First-principles data

| formula | space group | theory | volume per atom [Å3/atom] | experimental value |
|---|---|---|---|---|
| LaNaS<sub>2</sub> | P6<sub>3</sub>/mmc | r2SCAN+rVV10 | 26 | - |
| Ta4B2N3 | P-6m2 | PBE | 10 | - |
| TlSe-type InTlTe<sub>2</sub> | - | PBE | 35 | volume = 32.38 Å³/atom (diffraction) |
| BaCa(CO3)F2 | P63/mmc | r2SCAN | 13 | - |
| 2H-BaNiO₃ | P6₃/mmc | PBE | 14 | volume = 13.20 Å³/atom (diffraction) |
| AlNaSi<sub>3</sub>O<sub>8</sub> | P-4 | r2SCAN | 14 | AlNaSi3O8 (P-1): volume = 12.69 Å³/atom (13 K, diffraction) |
| Li3MnO4 | Pmn21 | PBE | 11 | - |
| V<sub>2</sub>Mg<sub>3</sub>O<sub>5</sub> | C2/m | r2SCAN | 10 | - |